Computed values

Calculations on GeSb2Te4 in R-3m with TPSS (remark: doubtful: it includes the strain energy of another functional's geometry) yield a total energy with respect to the I-4m2 structure of 23.36 meV atom⁻¹.
With MACE-MPA-0+D3(BJ) (machine-learned potential), we obtain for 1T-Se2Sn (+1.5% uniaxial strain along [11-20]) (remark: without LO-TO splitting) a highest-frequency Γ mode without LO–TO splitting of 210 1/cm.
Calculations on B32 CdLi with DFT-PBE yield a V/N of 19 Å^3/atom.
In the lab, AsFe (Pnma) shows an ordered moment of 0.5 μB (MnP type, for Fe, double helix magnetic order). With DFT-PBEsol, we obtain for MnP-type AsFe in Pnma a largest atomic spin magnetic moment of 0.910 μ_B.
With DFT-PBE, we obtain for TiTaNbCo9 in Amm2 (-3% uniaxial strain along [001]) a V/N of 12 Å^3/atom.
With DFT-r2SCAN, we obtain for IrPd in R-3m (+1.2% biaxial strain in the (0001) plane) an average v_F of 4.160 10⁵ m/s, a strain energy E_s of 6.823 meV atom⁻¹ and a mean in-plane stress (negative in compression) of 6.109 GPa.
Experimentally, AsTa (I41md) has a = 3.435, c = 11.641 Å (body-centred tetragonal NbAs type, literature crystal structure determination). Calculations on AsTa in I4_1md with DFT (LDA) yield a lattice constant a of 3.409 Å, a c-axis lattice parameter of 11.54 Å, a density of 12.68 g/cc, an average distance from each atom to its closest neighbor of 2.581 Å, a minimum first-shell distance around Ta of 2.581 Å and a maximum first-shell Ta–neighbour separation r_max of 2.589 Å.
Calculations on PbMg2S2Se in P3m1 with DFT-PBE yield a calculated min. direct gap of 1.719 eV.
Calculations on CuAu-ordered AgInSe2 in P-4m2 (-1.5% biaxial strain in the (110) plane) with DFT-PBEsol yield a wavenumber of the lowest-lying optical phonon at the Brillouin zone centre (negative if imaginary) of 28.01 1/cm.
Calculations on NiRuSi4 in R-3m with DFT-PBEsol yield a ΔH_f of -0.4 eV atom⁻¹.
With PBE+D3(BJ), we obtain for ZrNbS3Te in P3m1 (on the lattice of ZrReS3Te) a N(E) within ~0.2 eV of E_F of 0.813 states/eV per atom.
With DFT-r2SCAN, we obtain for a free-standing 2D crystal of CdI2 (+2% biaxial strain in its plane) an IP of 6.8 eV.